K5SnAs3 (P21/c): calculated and measured properties

Volume. In the lab it is 32.29 Å³/atom (293 K, diffraction). Calculations give 32.02 Å³/atom with PBEsol, 31.71 Å³/atom with r2SCAN+rVV10 and 33.81 Å³/atom with PET-OMat-S (machine-learned potential).